Computed values

With a fit to the RPA's screening (on r²SCAN's bands), we obtain for tetragonal AgIn2PSe2 (I-4m2) an inverse screening length of 1.17 Å⁻¹.
When MnZn3 (α) is measured, the ordered moment is 2.5 μB (for Mn, neutron diffraction). With DFT-r2SCAN, we obtain for Cu3Au-type MnZn3 a largest atom-resolved magnetic moment of 3.56 μB, a magnetization of 0.00 T, an abs((N_↑ − N_↓)/(N_↑ + N_↓)) at E_F of 0.00 % and a lowest energy among non-FM spin configurations, referenced to FM of -39 meV per magnetic atom.
Calculations on rhombohedral Ta6C3N (R3) with DFT-r2SCAN yield a calculated density of 14.91 g cm⁻³, an energy relative to competing phases of 75 meV per atom, an atomisation energy per atom of 8.25 eV atom⁻¹ and a density of states at the Fermi energy of 0.45 per eV per atom.
Calculations on monoclinic KMg2Al3Si2O10F2 (C2) (temperature: 300, grain: 20) with DFT-r2SCAN yield a highest principal lattice thermal conductivity (LTC) at 300 K from an r2SCAN phonon BTE calculation of 7.89 W/m-K, a direction-averaged phonon thermal conductivity of the isotopically pure crystal at 300 K from the Boltzmann transport equation with r2SCAN of 5.57 W/m-K, a 4-phonon to total scattering rate ratio for heat-carrying modes (phonon BTE, r2SCAN, 300 K) of 9.0 %, a phonon mean-free-path at a normalised accumulated thermal conductivity of 0.5 at 300 K (Peierls–Boltzmann equation, r²SCAN) of 27.7 nm, a r2SCAN phonon thermal conductivity in the a direction at 300 K from Boltzmann transport theory of 7.89 W/m-K and a component of the lattice thermal conductivity tensor along b at 300 K (DFT-r2SCAN, BTE) of 7.58 W/m-K.
With DFT-r2SCAN, we obtain for tetragonal Ag2MgSiS4 (I-42m) a heat of formation of -0.76 eV atom⁻¹.
With DFT-r2SCAN, we obtain for the (201) surface of tetragonal BaCd4Ge2 (P42/mnm) a surface energy σ of 0.58 J m-2.
With Meep, on r²SCAN with the gap of HSE06, we obtain for hexagonal CaZnOS (P63mc) an efficiency η of a metalens zone (λ = 532 nm) of 35.3 %.
Calculations on the (011) surface of Dy3CuO (Cmcm) with DFT-r2SCAN yield a surface energy σ of 1.28 J m-2.
With DFT-r2SCAN, we obtain for V2SnC MAX phase a calculated density of 7.12 g cm⁻³, an energy relative to competing phases of 36 meV per atom and a density of states at the Fermi energy of 0.63 per eV per atom.
Calculations on orthorhombic K2BeSe2 (Ibam) with r²SCAN, without spin-orbit coupling, over all directions yield an electron effective mass of 0.30 m₀.
In the lab, CsYCdSe3 (Cmcm) shows an optical gap of 2.54 eV (for light along the 11.1 Å axis, at an unstated temperature, by optical absorption, on a single crystal). With DFT-HSE06, we obtain for orthorhombic CsYCdSe3 (Cmcm) a calculated energy band gap of 3.14 eV.
With DFT-HSE06, we obtain for monoclinic YS2 (P21/c) a heat of formation of -1.92 eV atom⁻¹.
In the lab, Sm (rhombohedral, R-3m) shows a work function of 2.7 eV. Calculations on the (111) surface of face-centered cubic Sm with DFT-r2SCAN yield an E_vac − E_F of 3.22 eV.
Calculations on the (100) surface of LiMoS2 (P-1) with DFT-r2SCAN yield a surface energy σ of 0.54 J m-2.
Calculations on orthorhombic YSc2Sb (Cmcm) with DFT-r2SCAN yield a calculated density of 4.87 g cm⁻³, an energy relative to competing phases of 15 meV per atom, an atomisation energy per atom of 4.42 eV atom⁻¹ and a density of states at the Fermi energy of 0.56 per eV per atom.
Calculations on ZnInAsTe (Pmn21) with DFT-HSE06 yield a calculated E_g (direct) of 1.24 eV.